First-principles data

We ran HISS+SOC on In2Te (indium telluride) (Cmcm) (under biaxial strain of -2% in the (100) plane) and found that its atomic volume is 29.8 A^3/atom. When BaPdSiGe2 (I4mm) (+3% biaxial strain in the (100) plane) is calculated with r2SCAN meta-GGA, the computed E_gap is 0.00 eV. We ran r²SCAN+D3(BJ) on ordered Zr1.5Ti1.5Te2 (Amm2) (uniaxial [100] strain of +2%) and found that its lattice constant a is 5.208 angstrom, its b lattice parameter is 5.090 angstrom, its lattice parameter c is 18.07 angstrom, its mass density is 6.433 g/cm³, its ⟨dNN⟩ is 2.853 angstrom and its shortest center-to-vertex distance in the Ti coordination polyhedron is 2.821 angstrom. When YRu2AsSi (I4mm) is calculated with MACE-MPA-0 (machine-learned potential), the GH is 67.96 GPa, the VRH Young's modulus is 174.0 GPa, the stiffness matrix element C11 is 217.9 GPa, the stiffness matrix element C12 is 81.18 GPa, the stiffness matrix element C13 is 89.69 GPa and the stiffness matrix element C33 is 230.1 GPa. When In4AlAs5 (R3m) is calculated with HSE06 hybrid DFT, the computed lowest direct bandgap is 0.683 eV. When AgNCO (Cmcm) (under biaxial strain of -2% in the (100) plane) is calculated with HSE06+D3 (remark: doubtful: it relaxed to a cell whose proportions differ from the given one's by over 8%), the computed lowest direct bandgap is 3.865 eV, the strain energy Es is 1.049 meV/atom and the average in-plane stress (tensile positive) is -0.568 GPa. We ran r2SCAN meta-GGA on intermetallic Ta2Pd3 (Fmmm) and found that its lattice constant a is 3.992 angstrom, its b lattice parameter is 4.000 angstrom, its lattice parameter c is 19.88 angstrom, its mass density is 14.26 g/cm³, its ⟨dNN⟩ is 2.782 angstrom and its mean Pd–neighbor distance (12 nearest neighbors) is 2.825 angstrom. We ran SG4 on Mo2GeSi3 (C2) (remark: doubtful: it includes the strain energy of another functional's geometry) and found that its formation energy per atom is -0.49 eV/atom. We ran r2SCAN meta-GGA on 4H-SiC (P63mc) (uniaxial [11-20] strain of +1.6%) and found that its atomic volume is 10.4 A^3/atom. In experiments on unstrained SiC (24-layer polytype, R3m), the volume is 10.37 Å³/atom (diffraction). When BaC2 (barium carbide) (C2/c) is calculated with AFQMC, the cohesive energy Ec is 5.777 eV/atom. When intermetallic Nb2NiAl8 (P4/mmm) is calculated with HSEsol, the computed E_gap is 0.00 eV. When HfZrS2Se2 (Cm) (+2% uniaxial strain along [010]) is calculated with rVV10, the atomic volume is 24.7 A^3/atom. We ran DFT-LDA on RbTlIn2Cl4 (rubidium thallium indium chloride) (P2/m) and found that its one-third of the trace of the high-frequency dielectric tensor is 4.142, its directionally averaged long-wavelength refractive index is 2.035 and its lowest optical-branch frequency at the BZ center (negative for an imaginary mode) is -37.22 1/cm. When ordered Mo1.5W0.5O3 (R3) is calculated with DFT-LDA (remark: doubtful: it includes the strain energy of another functional's geometry), the formation energy per atom is -2.13 eV/atom. When RaSnF6 (R-3) is calculated with r²SCAN+SOC, the formation energy per atom is -3.35 eV/atom. We ran r2SCAN meta-GGA on Sr4HfPbO8 (strontium hafnium lead oxide) (P2/m) (strained +2.25% in shear between [001] and [010]) and found that its strain energy Es is 1.540 meV/atom and its τ is 1.438 GPa.